Relaxed structures from a DFT study of Ca on Mo's site in MoSe2 (P63/mmc)

They can include metastable forms and reference structures, such as a clean host or a free molecule. Learned potentials proposed many of the starting structures, and made any amorphous part.

A periodic cell (CaMo17Se36, charge -3, net moment 1 μB), relaxed in DD-RSH-CAM:
54
Lattice="9.916 0 0 4.958 8.5875 0 0 0 13.0926" pbc="T T T"
Se 9.923 3.991 1.545
Se 1.824 0.86 1.553
Se 4.97 0.941 1.603
Se 8.127 0.867 1.562
Se 8.306 6.683 1.602
Se 11.558 6.678 1.601
Se 3.304 3.812 1.663
Se 6.636 3.811 1.659
Se 4.973 6.719 1.672
Mo 3.389 1.871 3.272
Mo 6.546 1.874 3.27
Ca 9.932 1.915 3.278
Mo 4.97 4.784 3.271
Mo 11.571 4.844 3.272
Mo 8.268 4.852 3.271
Mo 6.728 7.59 3.272
Mo 9.924 7.626 3.271
Mo 13.132 7.59 3.272
Se 4.972 0.938 4.938
Se 3.304 3.813 4.881
Se 6.636 3.81 4.881
Se 4.974 6.718 4.874
Se 8.307 6.682 4.94
Se 11.558 6.677 4.94
Se 1.83 0.857 4.995
Se 8.123 0.863 4.984
Se 9.923 3.994 5.003
Se 3.307 1.91 8.173
Se 6.61 1.909 8.174
Se 9.917 1.911 8.171
Se 4.958 4.774 8.17
Se 8.263 4.771 8.172
Se 11.569 4.771 8.171
Se 6.609 7.633 8.173
Se 9.916 7.636 8.175
Se 13.222 7.636 8.172
Mo 1.658 0.957 9.814
Mo 4.961 0.961 9.818
Mo 8.268 0.958 9.815
Mo 3.31 3.821 9.815
Mo 6.613 3.821 9.815
Mo 9.92 3.823 9.816
Mo 4.961 6.682 9.815
Mo 8.264 6.681 9.814
Mo 11.575 6.681 9.814
Se 3.304 1.909 11.459
Se 6.613 1.908 11.458
Se 9.917 1.909 11.457
Se 4.96 4.771 11.46
Se 8.262 4.77 11.457
Se 11.57 4.771 11.457
Se 6.611 7.634 11.457
Se 9.917 7.632 11.455
Se 13.221 7.635 11.456

A periodic cell (CaMo17Se36, charge -4), relaxed in DD-RSH-CAM:
54
Lattice="9.916 0 0 4.958 8.5875 0 0 0 13.0926" pbc="T T T"
Se 1.81 0.876 1.548
Se 8.132 0.88 1.538
Se 9.928 3.999 1.548
Se 4.977 0.946 1.597
Se 8.29 6.698 1.627
Se 11.572 6.706 1.604
Se 3.294 3.81 1.67
Se 6.636 3.817 1.659
Se 4.972 6.702 1.667
Mo 3.389 1.854 3.273
Mo 6.544 1.878 3.269
Ca 9.917 1.905 3.273
Mo 4.968 4.776 3.272
Mo 8.279 4.845 3.27
Mo 11.563 4.867 3.271
Mo 6.681 7.605 3.275
Mo 9.935 7.646 3.273
Mo 13.167 7.59 3.276
Se 4.981 0.945 4.947
Se 3.293 3.811 4.874
Se 6.639 3.817 4.878
Se 4.971 6.699 4.887
Se 8.291 6.695 4.918
Se 11.571 6.702 4.943
Se 1.815 0.875 5
Se 8.132 0.877 5.008
Se 9.928 3.995 4.996
Se 3.32 1.916 8.175
Se 6.625 1.914 8.175
Se 9.931 1.919 8.173
Se 4.973 4.782 8.167
Se 8.274 4.777 8.175
Se 11.582 4.779 8.175
Se 6.62 7.637 8.174
Se 9.929 7.643 8.176
Se 13.236 7.646 8.17
Mo 1.671 0.962 9.817
Mo 4.975 0.968 9.821
Mo 8.282 0.966 9.819
Mo 3.328 3.83 9.819
Mo 6.622 3.827 9.818
Mo 9.931 3.832 9.821
Mo 4.972 6.686 9.819
Mo 8.275 6.689 9.819
Mo 11.588 6.69 9.817
Se 3.318 1.916 11.464
Se 6.628 1.915 11.467
Se 9.932 1.917 11.464
Se 4.974 4.779 11.471
Se 8.271 4.778 11.462
Se 11.584 4.78 11.462
Se 6.621 7.641 11.463
Se 9.931 7.64 11.462
Se 13.235 7.643 11.462

A periodic cell (CaMo17Se36, charge -2), relaxed in DD-RSH-CAM:
54
Lattice="9.916 0 0 4.958 8.5875 0 0 0 13.0926" pbc="T T T"
Se 8.082 0.849 1.558
Se 1.817 0.851 1.567
Se 4.945 0.949 1.62
Se 9.91 4.009 1.576
Se 8.294 6.694 1.597
Se 11.548 6.674 1.612
Se 3.31 3.823 1.653
Se 6.639 3.811 1.657
Se 4.963 6.717 1.659
Mo 3.353 1.892 3.269
Mo 6.535 1.877 3.271
Ca 9.898 1.89 3.268
Mo 4.975 4.786 3.27
Mo 11.573 4.83 3.271
Mo 8.273 4.875 3.271
Mo 6.711 7.586 3.268
Mo 9.908 7.625 3.27
Mo 13.142 7.581 3.268
Se 4.944 0.947 4.92
Se 3.311 3.823 4.886
Se 6.638 3.81 4.883
Se 4.964 6.718 4.879
Se 8.293 6.695 4.943
Se 11.55 6.674 4.927
Se 8.084 0.848 4.98
Se 1.817 0.85 4.967
Se 9.91 4.007 4.966
Se 3.306 1.91 8.177
Se 6.611 1.909 8.176
Se 9.917 1.909 8.176
Se 4.959 4.772 8.175
Se 8.263 4.771 8.176
Se 11.569 4.771 8.175
Se 6.611 7.634 8.178
Se 9.918 7.636 8.178
Se 13.221 7.634 8.175
Mo 1.659 0.958 9.817
Mo 4.962 0.961 9.817
Mo 8.266 0.958 9.816
Mo 3.31 3.821 9.816
Mo 6.614 3.82 9.816
Mo 9.921 3.823 9.816
Mo 4.962 6.683 9.816
Mo 8.266 6.683 9.816
Mo 11.575 6.682 9.816
Se 3.306 1.909 11.458
Se 6.611 1.908 11.457
Se 9.916 1.909 11.457
Se 4.96 4.771 11.457
Se 8.263 4.771 11.455
Se 11.571 4.771 11.456
Se 6.611 7.634 11.456
Se 9.919 7.634 11.455
Se 13.222 7.633 11.456

A periodic cell (CaMo17Se36), relaxed in DD-RSH-CAM:
54
Lattice="9.916 0 0 4.958 8.5875 0 0 0 13.0926" pbc="T T T"
Se 1.859 0.811 1.568
Se 4.982 0.93 1.603
Se 8.118 0.869 1.573
Se 9.899 4.075 1.572
Se 8.294 6.698 1.567
Se 11.56 6.719 1.604
Se 3.23 3.775 1.689
Se 6.614 3.813 1.662
Se 4.955 6.677 1.659
Mo 3.394 1.789 3.283
Mo 6.549 1.867 3.278
Ca 9.935 1.92 3.261
Mo 4.935 4.752 3.28
Mo 8.208 4.911 3.28
Mo 11.513 4.912 3.282
Mo 6.7 7.514 3.275
Mo 9.918 7.636 3.28
Mo 13.164 7.594 3.279
Se 3.233 3.776 4.874
Se 6.614 3.812 4.896
Se 4.957 6.678 4.897
Se 1.851 0.817 4.979
Se 4.987 0.929 4.957
Se 8.131 0.875 4.974
Se 9.899 4.063 4.981
Se 8.291 6.698 4.992
Se 11.562 6.719 4.957
Se 3.307 1.907 8.18
Se 6.611 1.909 8.18
Se 9.918 1.908 8.178
Se 4.955 4.769 8.178
Se 8.26 4.77 8.181
Se 11.569 4.772 8.178
Se 6.609 7.632 8.183
Se 9.918 7.636 8.182
Se 13.222 7.634 8.179
Mo 1.658 0.958 9.818
Mo 4.963 0.961 9.816
Mo 8.269 0.959 9.816
Mo 3.308 3.82 9.816
Mo 6.612 3.82 9.817
Mo 9.92 3.822 9.815
Mo 4.96 6.681 9.816
Mo 8.266 6.683 9.816
Mo 11.575 6.683 9.816
Se 8.261 4.771 11.449
Se 3.306 1.909 11.454
Se 6.612 1.909 11.453
Se 9.917 1.91 11.454
Se 4.955 4.769 11.454
Se 11.569 4.772 11.452
Se 6.609 7.631 11.452
Se 9.919 7.634 11.45
Se 13.222 7.633 11.452

A periodic cell (CaMo17Se36, charge -1, net moment 1 μB), relaxed in DD-RSH-CAM:
54
Lattice="9.916 0 0 4.958 8.5875 0 0 0 13.0926" pbc="T T T"
Se 1.833 0.842 1.548
Se 4.966 0.938 1.603
Se 8.112 0.866 1.553
Se 9.903 4.024 1.556
Se 8.293 6.694 1.584
Se 11.55 6.696 1.602
Se 3.276 3.805 1.662
Se 6.627 3.814 1.656
Se 4.959 6.708 1.663
Mo 3.376 1.847 3.269
Mo 6.543 1.868 3.27
Ca 9.926 1.903 3.269
Mo 4.953 4.772 3.27
Mo 8.258 4.874 3.271
Mo 11.542 4.864 3.27
Mo 6.716 7.574 3.268
Mo 9.911 7.631 3.27
Mo 13.137 7.598 3.27
Se 4.966 0.937 4.936
Se 3.276 3.804 4.877
Se 6.626 3.813 4.884
Se 4.96 6.708 4.877
Se 11.55 6.694 4.938
Se 1.834 0.842 4.989
Se 8.113 0.864 4.987
Se 9.903 4.022 4.985
Se 8.293 6.694 4.955
Se 3.306 1.909 8.178
Se 6.611 1.909 8.179
Se 9.917 1.909 8.177
Se 4.957 4.771 8.176
Se 8.262 4.771 8.179
Se 11.569 4.771 8.177
Se 6.609 7.633 8.18
Se 9.916 7.635 8.181
Se 13.222 7.634 8.178
Mo 1.658 0.958 9.817
Mo 4.962 0.961 9.816
Mo 8.268 0.959 9.816
Mo 3.309 3.821 9.816
Mo 6.613 3.821 9.816
Mo 9.92 3.822 9.816
Mo 4.961 6.682 9.816
Mo 8.265 6.682 9.816
Mo 11.575 6.682 9.816
Se 3.306 1.909 11.455
Se 6.612 1.909 11.454
Se 9.917 1.909 11.456
Se 4.957 4.77 11.456
Se 8.262 4.77 11.452
Se 11.57 4.771 11.453
Se 6.609 7.632 11.453
Se 9.918 7.633 11.451
Se 13.222 7.634 11.454
